DFT results

| compound | symmetry | case | theory | remark | result | expt. |
|---|---|---|---|---|---|---|
| Bi2InSe4 | Pbam | in the InBi2S4 lattice | OFR2 | - | density of states within about 0.4 eV of the Fermi level 0.374 states/eV per atom | - |
| wurtzite mercuric sulfide | P63mc | - | DFT-r2SCAN | - | shear modulus (Hill average) 14.63 GPa; Young's modulus (Hill average) 40.49 GPa; elastic constant C11 78.81 GPa; elastic constant C12 51.33 GPa; elastic constant C13 42.76 GPa; elastic constant C33 90.11 GPa | - |
| Cu3CrLa2P4 | P-4m2 | - | MACE-MPA-0 (machine-learned potential) | - | elastic constant C44 50.34 GPa; Poisson's ratio (Hill average) 0.312; longitudinal speed of sound in a polycrystal 4.443 km/s; transverse speed of sound in a polycrystal 2.320 km/s; elastic Debye temperature 300.1 K | - |
| Zn2SeTe | Cm | - | DFT-PBEsol | - | transverse speed of sound in a polycrystal 2.127 km/s; elastic Debye temperature 241.7 K | - |
| NbTaRb2O6 | Imm2 | in the K2TaNbO6 lattice | DFT-HSE06 | doubtful | hole mass (harmonic mean over directions) 1.364 m_e | - |
| IrNi3Cu2 | P-3m1 | - | HSEsol | - | density of states within about 0.4 eV of the Fermi level 0.333 states/eV per atom; spin polarisation near the Fermi level -44.63 %; largest spin moment on one atom 1.122 μB | - |
| iridium(IV) sulfide | P42/mnm | - | DFT (LDA) | - | volume 17.1 Å³ per atom | IrS2 (Pnma): volume 16.54 Å³/atom (diffraction) |
| V2Si | I4/mcm | - | SG4 | - | density of states within about 0.2 eV of the Fermi level 1.100 states/eV per atom | - |